Simulation summary

Task: estimate the r2SCAN result for SrAuZn₃ [I4mm, tetragonal].
Answer: 11 component of the elastic stiffness tensor in Voigt notation 81.5 GPa, 12 component of the elastic stiffness tensor in Voigt notation 46.6 GPa, 13 component of the elastic stiffness tensor in Voigt notation 61.4 GPa, 33 component of the elastic stiffness tensor in Voigt notation 80.7 GPa, 44 component of the elastic stiffness tensor in Voigt notation 26.2 GPa and 66 component of the elastic stiffness tensor in Voigt notation 14.3 GPa

Task: estimate the r2SCAN result for Hf2Ti3Sb2 [C2/m].
Answer: ħω_p 1.55 eV, Fermi velocity v_F (rms) 1.98 ×10⁵ m/s, electrical resistivity times electron MFP 44.1 ×10⁻¹⁶ Ω m², lowest free-carrier plasma energy 1.35 eV, largest principal plasma frequency 1.85 eV and ρλ along the most favorable axis 32.3 ×10⁻¹⁶ Ω m²

Task: estimate the r2SCAN+rVV10 result for CrTe₂ [P6₃mc, hexagonal].
Answer: site-projected magnetic moment of Cr 2.96 μ_B

Task: estimate the r2SCAN result for Ti8ZnC4 [C2/m].
Answer: shortest Ti–C distance 2.09 Å and shortest Ti–Zn distance 2.96 Å

Task: estimate the r2SCAN result for Hf₄Ru₃Ir [I4/mmm, tetragonal].
Answer: ⟨ε_2^inter⟩ (800–2500 nm) 26

Q: What does r2SCAN give for Mg₂Cu₂Si [C2/c, monoclinic]?
A: The absolute value of eQV_zz/h at the copper nucleus is 24.2 MHz, the highest-frequency Cu NQR line is 12.7 MHz, the V_zz(Si) is -2.48 ×10²¹ V/m² and the Si-site field-gradient asymmetry parameter is 0.16.

Q: What does r2SCAN give for YB₂C [Pbam, orthorhombic]?
A: The average net Bader charge per Y atom is 1.76 e, the average net Bader charge per B atom is 0.38 e and the average net Bader charge per C atom is -2.52 e.

Task: estimate the r2SCAN result for MnAl [Pmma].
Answer: highest spin moment in any atom-centred sphere 3.27 μ_B and energy difference E_non-AM − E_AM between the most stable non-altermagnetic and altermagnetic orders -76 meV per magnetic atom
Experiment gives MnAl (τ, P4/mmm) an ordered moment of 1.94 μB (for Mn).

Task: estimate the r2SCAN result for goosecreekite (CaAl₂Si₆O₁₆·5H₂O).
Answer: volume per atom 11 A^3/atom
In experiments on it, the volume is 11.36 Å³/atom (diffraction).

Q: What does r2SCAN+rVV10 give for KRaTaS₄ [P2₁/m, monoclinic]?
A: The average net Bader charge per K atom is 0.85 e, the average net Bader charge per Ra atom is 1.54 e, the average net Bader charge per Ta atom is 2.03 e and the average net Bader charge per S atom is -1.11 e.

Q: What does r2SCAN give for La2Ag3ZnIn4 [P-4m2]?
A: The real part of the dielectric function at 633 nm is -5.4 and the absorptive part ε_2 of the complex permittivity for 633 nm light is 15.

Task: estimate the r2SCAN result for YNi4Sn [F-43m].
Answer: reflectance dip wavelength 410 nm and R_min at the reflectivity dip 44 %

Task: estimate the r2SCAN result for Cu2Au3Zn2 [C2/m].
Answer: bulk modulus K 134 GPa

Task: estimate the r2SCAN result for Ca₉In₄N [I4/m, tetragonal].
Answer: shortest Ca–N distance 2.35 Å and shortest Ca–In distance 3.26 Å

Q: What does r2SCAN give for Y₂Zn₆Al [C2/m, monoclinic]?
A: The R(450 nm) is 54 %, the R(550 nm) is 56 %, the R(633 nm) is 57 % and the R(650 nm) is 57 %.

Task: estimate the r2SCAN result for La₂Rh [Pnma, orthorhombic].
Answer: lanthanum 5d density of states at the Fermi energy per eV per lanthanum atom 0.80, lanthanum 4f density of states at the Fermi energy per eV per lanthanum atom 0.084 and rhodium 4d density of states at the Fermi energy per eV per rhodium atom 0.22

Task: estimate the r2SCAN result for Ba₂AuP [R3m, rhombohedral].
Answer: r2SCAN E_g w/o SOC 0.94 eV

Q: What does r2SCAN+rVV10 give for ordered Mg₀.₂₅Cd₀.₅Zn₀.₂₅Te [I4̄, tetragonal]?
A: The electron effective mass in the ab plane is 0.14 m_0 and the electron effective mass along the c axis is 0.14 m_0.

Q: What does r2SCAN give for BaMgAg₄In₂ [R3̄m, rhombohedral]?
A: The number of 5p electrons per indium atom in filled states is 2.9 and the In 5p-band center vs. E_F (occupied states) is -2.30 eV.

Q: What does r2SCAN give for La₃Mg₂ [I4/mmm, tetragonal]?
A: The slope of ln(magnetic moment) vs. ln(volume) is 1.60 and the incompressibility K is 30.2 GPa.

Task: estimate the r2SCAN+rVV10 result for C₂₃H₃₂N₄ [P1, triclinic].
Answer: 11 component of the elastic stiffness tensor in Voigt notation 17.3 GPa, 12 component of the elastic stiffness tensor in Voigt notation 8.0 GPa, 13 component of the elastic stiffness tensor in Voigt notation 8.1 GPa, 22 component of the elastic stiffness tensor in Voigt notation 24.1 GPa, 23 component of the elastic stiffness tensor in Voigt notation 8.7 GPa and 33 component of the elastic stiffness tensor in Voigt notation 16.9 GPa

Task: estimate the r2SCAN result for ScNiZnIn [F4̄3m, cubic].
Answer: shortest Ni–In distance 2.76 Å, shortest Sc–Ni distance 2.76 Å and shortest Sc–Zn distance 2.76 Å

Task: estimate the r2SCAN result for FeCoNiAl [F4̄3m, cubic].
Answer: shear modulus 94.0 GPa, modulus of elasticity 241 GPa, ν 0.28, mass density 7.12 g/cm^3, incompressibility K 182 GPa and elastic anisotropy index Aᵁ 1.9

Q: What does r2SCAN+rVV10 give for Pd₂PtBi₆ [P3̄1m, trigonal]?
A: The average net Bader charge per Pd atom is -0.56 e, the average net Bader charge per Pt atom is -0.83 e and the average net Bader charge per Bi atom is 0.33 e.